Computed values

compound, space group, case, theory, result, expt.
Al2S4Sr, "I422, #97", -, PET-OMat-S (machine-learned potential), lowest optical phonon at the zone centre (negative if imaginary) 57.18 cm⁻¹, -
rock-salt OZn, "Fm-3m, #225", +1.5% equibiaxial strain in (110), DD-RSH-CAM, calculated smallest direct gap 4.342 eV, "unstrained OZn (wurtzite, P63mc): band gap = 3.37 eV"
AuLa2O2, "I4/mmm, #139", -, PBEsol, lowest optical phonon at the zone centre (negative if imaginary) 47.53 cm⁻¹; resistivity from phonons at 300 K (in the basal plane) 16.83 μΩ cm; resistivity from phonons at 300 K (along c) 327.2 μΩ cm; electron-phonon coupling constant λ 0.238; electrons' mean free path at 300 K 10.74 nm, -
F6NaRu, "R-3, #148", +1% equibiaxial strain in (0001), BLYP, lowest optical phonon at the zone centre (negative if imaginary) 90.42 cm⁻¹, -
CdSb4TeTl4, "R3m, #160", in the unit cell of CdTl4Sb4Se, PET-MAD-S 1.6 (machine-learned potential), lowest optical phonon at the zone centre (negative if imaginary) 17.43 cm⁻¹, -
AlCu2GaTe4, "I-4, #82", -, HSE06, calculated smallest direct gap 1.679 eV, "AlCu2GaTe4 (alloy, I-42d): band gap = 1.42 eV (nanostructure)"
Al3AsPSb, "Cm, #8", -, LDA, mean electron mass 0.33 m_e, -
Ir5Ru, "Cmmm, #65", +2% equibiaxial strain in (001), PBEsol+DMFT, largest lasting moment of a d shell in the paramagnet 0.123 μB; largest instantaneous moment of a d shell 1.578 μB; mass enhancement of the quasiparticles 1.043, -